KYS2 (P6_3/mmc, No. 194) / HSE06 / calculated band gap: 3.4 eV; vs experimental value: KYS2 (R-3m): band gap 4.01 eV (doped, band edge in photoluminescence excitation)
Ba2Ag2SeTeH2 (P4mm, No. 99) / PBEsol / calculated band gap: 1.6 eV
Nb4B2SnS (P-6m2, No. 187) / SOGGA / calculated band gap: 0.0 eV
Sn2Ge7Si3 (P3m1, No. 156) / LDA / calculated band gap: 0.0 eV
CaSb (P6_3/mmc, No. 194) / BLYP / calculated band gap: 0.0 eV
SiGe (Fmmm), at 3 GPa / HSE06 / calculated band gap: 0.5 eV; vs experimental value: Si0.5Ge0.5 (alloy, amorphous): optical gap 1.45 eV (film, hydrogenated a-Si,Ge:H, about 50 at.% Ge, glow discharge, Tauc plot)
Ni4AuSn3 (P4/mmm, No. 123), on the lattice of Ni4AuGa3 / rev-vdW-DF2 / calculated band gap: 0.0 eV
WReS3Te (P3m1) / PBEsol+SOC / calculated band gap: 0.0 eV
MgZnTe2 (Pmc2_1, No. 26), +2.4% biaxial strain in the (100) plane / r²SCAN / calculated band gap: 2.0 eV
MgZnAl (P-62m, No. 189) / HSE06 / calculated band gap: 0.0 eV
YAlIn2F8 (P-1, No. 2) / r2SCAN+rVV10 / calculated band gap: 2.8 eV
Ag2AlBSe4 (I-4, No. 82) / PBEsol / calculated band gap: 1.2 eV
InGa3As2Sb2 (R3m, No. 160), +3% biaxial strain in the (11-20) plane / PBEsol / calculated band gap: 0.0 eV
GaBP2 (P-4m2) / GW (G0W0@PBE) / calculated band gap: 1.1 eV
PtS2 (R-3m), -3.6% biaxial strain in the (0001) plane / HSE06+D3(BJ) / calculated band gap: 1.6 eV; vs experimental value: unstrained PtS2 (P-3m1): band gap 0.7 eV (powder, quoted from Hulliger)
Ir2In2B (Immm, No. 71), at 3 GPa / HSE06 / calculated band gap: 0.0 eV
Au2SbAsS4 (P1, No. 1), -3% biaxial strain in the (010) plane / WC / calculated band gap: 1.1 eV
MgZrSb (P4/nmm) / WC / calculated band gap: 0.0 eV
NbZnIn2 (P4/mmm, No. 123) / r²SCAN / calculated band gap: 0.0 eV
Zr4NiSn (I422, No. 97), on the lattice of Zr4NiGe / HSE06 / calculated band gap: 0.0 eV
MnFe2ZnN (P4/mmm, No. 123), +1% biaxial strain in the (110) plane / r²SCAN / calculated band gap: 0.0 eV
ZnSbO2I (P2_1/m, No. 11) / r2SCAN0 / calculated band gap: 4.0 eV
V2WMo2 (R-3m, No. 166) / HSE06 / calculated band gap: 0.0 eV
KLi2VO4 (I-42m, No. 121), at 2.5 GPa / PBEsol / calculated band gap: 3.8 eV
Ti2VC (P6_3/mmc, No. 194) / HSE06 / calculated band gap: 0.0 eV
Cu2HfS3 (C2/m) / HSE06 / calculated band gap: 1.7 eV
SnSTe (R-3m, No. 166) / HSE06+D3(BJ) / calculated band gap: 0.0 eV
orthorhombic SiS2, +1.5% uniaxial strain along [100] / optPBE-vdW / calculated band gap: 2.7 eV
W3TiRh2 (Fmm2, No. 42) / r²SCAN / calculated band gap: 0.0 eV
anatase (TiO2) / WC / calculated band gap: 2.1 eV; vs experimental value: band gap 3.2 eV (anatase, bulk value)
ferroelectric LiNbO3 (R3c, No. 161) / HISS / calculated band gap: 5.8 eV; vs experimental value: band gap 4.0 eV (approximate)
In3AlN4 (P-43m, No. 215) / HSE06 / calculated band gap: 1.5 eV